With SevenNet-0 (machine-learned potential), we obtain for LaNiHgSi (space group Cmmm) a volume of 21 A^3/atom. Calculations on cubic nickel(II) oxide (at 5 GPa) with rigid-ion Morse (force field) yield a volume of 9 A^3/atom. Experimentally, NiO (Fm-3m) at ambient pressure has a volume of 9.12 Å³/atom (diffraction). Calculations on Mn3Fe3SnGe (space group P-6m2) with CHGNet 0.3.0 (machine-learned potential) yield a volume of 13 A^3/atom. Calculations on CoZnTe2 (space group P3m1) with MACE-MPA-0 (machine-learned potential) yield a volume of 27 A^3/atom. With SevenNet-l3i5 (machine-learned potential), we obtain for Ti2TaVC4 (space group C2/m) (-1.5% biaxial strain in the (001) plane) a volume of 10 A^3/atom. Calculations on ZnY2Se4 (space group I-42m) with PBE yield a volume of 28 A^3/atom. With PET-OMat-S (machine-learned potential), we obtain for Au2Ge2S5 (space group P-3m1) a volume of 19 A^3/atom. Calculations on yttrium monotelluride (space group P-6m2) (+0.75% biaxial strain in the (0001) plane) with PBE yield a volume of 30 A^3/atom. Measurements on unstrained YTe (Fm-3m) find a volume of 28.57 Å³/atom (diffraction). Calculations on Sc2Ge2S5 (space group P-3m1) with rev-vdW-DF2 yield a volume of 21 A^3/atom. Calculations on Al5P3As2 (space group I-4m2) (-1.5% biaxial strain in the (110) plane) with PET-OMat-S+D3(BJ) (machine-learned potential) yield a volume of 21 A^3/atom. Calculations on HfZr2N3 (space group I4/mmm) with optB86b-vdW yield a volume of 12 A^3/atom. With PBEsol, we obtain for SnCdSe2 (space group R3m) a volume of 32 A^3/atom.